Simulation summary

CaMg₃Se₄ (No. 8) (at 2 GPa) was studied in GW (G0W0 from r2SCAN), where its computed band gap equals 3.47 eV. Zn₂Si₂PAs₃ (No. 5) (+2% biaxial strain in the (001) plane) was studied in evGW0@r2SCAN, where its computed band gap equals 1.67 eV. Within HISS+SOC, PtAu₃ (No. 12) (+2.4% biaxial strain in the (001) plane) is found to have a computed band gap of 0.00 eV. Within WC, Cd2STe (R3m) is found to have a computed band gap of 0.00 eV. Within GLLB-SC, cubic Hf₃N₄ is found to have a computed band gap of 2.28 eV. Experimentally, it has a band gap of 2.05 eV (soft X-ray absorption and emission spectroscopy). AlIn₃P₄ (No. 215) (-3% uniaxial strain along [111], other dimensions held) was studied in HSE06 hybrid DFT, where its computed band gap equals 2.10 eV. In the lab, AlIn3P4 (alloy, P63mc) shows a band gap of 2.05 eV (nanostructure, 300 K, cathodoluminescence). BaHgF₄ (No. 123) was studied in HSE12s, where its computed band gap equals 4.61 eV. ZrV₂C (No. 63) (on the lattice of NbV2C) was studied in r2SCAN meta-GGA, where its computed band gap equals 0.00 eV.